Calculated properties

crystal & space group & case & functional & result & experiment \\
\hline
TiTaCo2Ge2 & P4mm & - & r2SCAN & mass per unit volume 9.811 g/cm3; ⟨d_NN⟩ 2.468 Å; cell parameter a 3.670 Å; c-axis length 6.182 Å; ⟨d⟩ from the Co site to its 8 NNs 2.491 Å & - \\
ZnGeAs2 & Pna21 & - & r2SCAN & mass per unit volume 5.302 g/cm3; ⟨d_NN⟩ 2.433 Å; cell parameter a 6.874 Å; unit-cell parameter b 7.986 Å; c-axis length 6.570 Å; ⟨d⟩ from the As site to its 4 NNs 2.447 Å & ZnGeAs2 (chalcopyrite, I-42d): density = 5.32 g/cm³ \\
TiRhPdCu & Pmmm & - & r2SCAN & mass per unit volume 9.724 g/cm3; ⟨d_NN⟩ 2.598 Å; cell parameter a 3.501 Å; unit-cell parameter b 3.841 Å; c-axis length 4.074 Å; ⟨d⟩ from the Ti site to its 12 NNs 2.694 Å & - \\
Rb2La2SSe3 & P3m1 & - & r2SCAN & mass per unit volume 4.457 g/cm3; ⟨d_NN⟩ 3.116 Å; cell parameter a 4.417 Å; c-axis length 15.82 Å; ⟨d⟩ from the Rb site to its 6 NNs 3.474 Å & - \\
SrSb₃ & C2/m & - & r2SCAN & mass per unit volume 5.495 g/cm3; ⟨d_NN⟩ 2.976 Å; cell parameter a 13.07 Å; unit-cell parameter b 8.755 Å; c-axis length 5.187 Å; cell angle beta (conventional cell) 112.7 ° & - \\
Pb₂SrHf₂O₇ & I4/mmm & - & HSE06 & mass per unit volume 9.062 g/cm3; ⟨d_NN⟩ 2.181 Å; cell parameter a 4.121 Å; c-axis length 20.96 Å; ⟨d⟩ from the Pb site to its 9 NNs 2.828 Å & - \\
Ti₃S₃Se₂Te & P3m1 & - & rVV10 & mass per unit volume 4.383 g/cm3; ⟨d_NN⟩ 2.550 Å; cell parameter a 3.486 Å; c-axis length 18.92 Å; ⟨d⟩ from the Ti site to its 6 NNs 2.575 Å & - \\
LiYPtPb & F4̄3m & - & r2SCAN & mass per unit volume 10.54 g/cm3; ⟨d_NN⟩ 2.943 Å; cell parameter a 6.796 Å; ⟨d⟩ from the Pb site to its 8 NNs 2.943 Å & - \\
V₂ZnN & P6₃/mmc & - & r2SCAN & mass per unit volume 6.536 g/cm3; ⟨d_NN⟩ 2.161 Å; cell parameter a 2.869 Å; c-axis length 12.92 Å; ⟨d⟩ from the V site to its 3 NNs 1.975 Å & - \\
HfPtTi2S8 & P3m1 & - & r²SCAN+rVV10 & mass per unit volume 5.002 g/cm3; ⟨d_NN⟩ 2.445 Å; cell parameter a 3.506 Å; c-axis length 22.64 Å; ⟨d⟩ from the Pt site to its 6 NNs 2.380 Å & - \\
TaHf3C4 & Pm-3m & - & r2SCAN & mass per unit volume 13.14 g/cm3; ⟨d_NN⟩ 2.294 Å; cell parameter a 4.589 Å; ⟨d⟩ from the Hf site to its 6 NNs 2.294 Å & - \\
KNa₂Au₃SbP & R3m & - & HSE06 & mass per unit volume 6.739 g/cm3; ⟨d_NN⟩ 2.757 Å; cell parameter a 5.946 Å; c-axis length 20.01 Å; ⟨d⟩ from the P site to its 3 NNs 2.400 Å & - \\
NaLi₃Te₂ & P4̄m2 & - & r2SCAN & mass per unit volume 3.271 g/cm3; ⟨d_NN⟩ 2.890 Å; cell parameter a 4.748 Å; c-axis length 6.732 Å; ⟨d⟩ from the Te site to its 8 NNs 2.912 Å & - \\
Lu₂PbI₂ & R3̄m & - & r²SCAN+D3(BJ) & mass per unit volume 7.963 g/cm3; ⟨d_NN⟩ 3.039 Å; cell parameter a 4.314 Å; c-axis length 31.47 Å; ⟨d⟩ from the I site to its 3 NNs 3.127 Å & - \\
P₄Se₃ & R3̄m & - & r²SCAN+rVV10 & mass per unit volume 4.158 g/cm3; ⟨d_NN⟩ 2.472 Å; cell parameter a 3.533 Å; c-axis length 39.99 Å; first-shell ⟨d⟩ at the P site 2.495 Å & - \\
LiTaRuPb & F4̄3m & - & r2SCAN & mass per unit volume 12.68 g/cm3; ⟨d_NN⟩ 2.764 Å; cell parameter a 6.382 Å; ⟨d⟩ from the Pb site to its 8 NNs 2.764 Å & - \\
Cu₂MnSnTeSe₃ & Cm & - & r2SCAN & mass per unit volume 5.518 g/cm3; ⟨d_NN⟩ 2.476 Å; cell parameter a 8.306 Å; unit-cell parameter b 8.289 Å; c-axis length 7.121 Å; cell angle beta (conventional cell) 125.2 ° & - \\
ZnGeTe₂ & R3m & - & r²SCAN+rVV10 & mass per unit volume 5.685 g/cm3; ⟨d_NN⟩ 2.687 Å; cell parameter a 4.220 Å; c-axis length 22.34 Å; first-shell ⟨d⟩ at the Te site 2.717 Å & - \\
Ga₂CS & I4̄2d & (100) in-plane biaxial strain of -2.4% & r2SCAN & mass per unit volume 4.965 g/cm3; (100) out-of-plane strain 2.108 % & - \\
CoPt₂ & Immm & - & r2SCAN & mass per unit volume 17.65 g/cm3; ⟨d_NN⟩ 2.666 Å; cell parameter a 2.710 Å; unit-cell parameter b 3.770 Å; c-axis length 8.272 Å; ⟨d⟩ from the Co site to its 12 NNs 2.703 Å & - \\
Ti6AgSb2 & P-62m & - & r2SCAN & mass per unit volume 6.415 g/cm3; ⟨d_NN⟩ 2.715 Å; cell parameter a 7.332 Å; c-axis length 3.550 Å; ⟨d⟩ from the Ag site to its 6 NNs 2.587 Å & - \\
CaGe & Cmcm & - & PBEsol & mass per unit volume 3.891 g/cm3; ⟨d_NN⟩ 2.824 Å; cell parameter a 4.496 Å; unit-cell parameter b 10.74 Å; c-axis length 3.984 Å; ⟨d⟩ from the Ge site to its 9 NNs 2.994 Å & a = 4.57, b = 10.832, c = 3.998 Å (single crystal, 200 K, single-crystal X-ray diffraction, on the paper's own axes) \\
hcp Zn & - & - & PBEsol & mass per unit volume 7.792 g/cm3; ⟨d_NN⟩ 2.679 Å & density = 7.133 g/cm³ (at STP) \\
SrLa₂O₄ & C2/m & - & r²SCAN+D3(BJ) & mass per unit volume 5.752 g/cm3; ⟨d_NN⟩ 2.297 Å; cell parameter a 21.29 Å; unit-cell parameter b 4.058 Å; c-axis length 5.743 Å; cell angle beta (conventional cell) 91.86 ° & - \\
D022 TaPd₃ & - & - & r2SCAN & mass per unit volume 13.68 g/cm3; ⟨d_NN⟩ 2.754 Å; cell parameter a 3.895 Å; c-axis length 8.006 Å; ⟨d⟩ from the Pd site to its 12 NNs 2.780 Å & a = 3.89 Å (TiAl3 type (DO22)) \\
AgAlTe₂ & P4̄m2 & - & r2SCAN & mass per unit volume 5.272 g/cm3; ⟨d_NN⟩ 2.686 Å; cell parameter a 4.323 Å; c-axis length 6.573 Å; ⟨d⟩ from the Al site to its 4 NNs 2.655 Å & - \\
L21 TiCu₂Al & - & (001) in-plane biaxial strain of +0.8% & r2SCAN & mass per unit volume 6.242 g/cm3; ⟨d_NN⟩ 2.594 Å; smallest first-neighbour distance of titanium 2.594 Å; distance from titanium to the furthest atom in its first coordination sphere 2.594 Å; (001) out-of-plane strain -1.117 % & - \\
NbVW & P3m1 & - & r2SCAN & mass per unit volume 11.57 g/cm3; ⟨d_NN⟩ 2.718 Å; cell parameter a 4.435 Å; c-axis length 2.762 Å; ⟨d⟩ from the Nb site to its 14 NNs 2.912 Å & - \\
Ga₂Al₂As₃P & R3m & - & r2SCAN & mass per unit volume 4.201 g/cm3; ⟨d_NN⟩ 2.420 Å; cell parameter a 3.974 Å; c-axis length 38.93 Å; ⟨d⟩ from the P site to its 4 NNs 2.402 Å & - \\
PbZn₃Te₄ & P4̄3m & - & HSE06 & mass per unit volume 5.674 g/cm3; ⟨d_NN⟩ 2.755 Å; cell parameter a 6.443 Å; ⟨d⟩ from the Te site to its 3 NNs 2.712 Å & - \\
Sr₂CN₂I₂ & C2/m & - & r2SCAN & mass per unit volume 3.797 g/cm3; ⟨d_NN⟩ 2.221 Å; cell parameter a 9.742 Å; unit-cell parameter b 4.376 Å; c-axis length 9.668 Å; cell angle beta (conventional cell) 95.41 ° & - \\
Hf2AlN3 & Immm & - & r2SCAN & mass per unit volume 11.07 g/cm3; ⟨d_NN⟩ 2.123 Å; cell parameter a 3.046 Å; unit-cell parameter b 4.447 Å; c-axis length 9.437 Å; ⟨d⟩ from the Al site to its 6 NNs 2.112 Å & - \\